| formula | symmetry | method | result | experiment |
|---|---|---|---|---|
| LiZn2BS4 | Pmc21 | hybrid DFT (HSE06) | volume per atom 17.4 A^3/atom | - |
| AlP | P4/nmm | GW (G0W0@r2SCAN) | theoretical energy gap 1.64 eV | AlP (F-43m): band gap 2.5 eV (4 K, excitonic edge of the indirect gap) |
| M-Nb2O5 | - | r2SCAN, for its lowest face | surface energy 0.51 J/m²; ionisation energy (IE) for this crystal face 6.35 eV | - |
| ScAuO2 | P63/mmc | hybrid DFT (HSE06) | theoretical smallest valence-to-conduction band separation at the same k-point 3.01 eV; theoretical Eg (with SOC) 2.75 eV; crystallographic density Dx 8.22 g/cm³; E_hull (compound itself excluded from the hull) 18 meV per atom | - |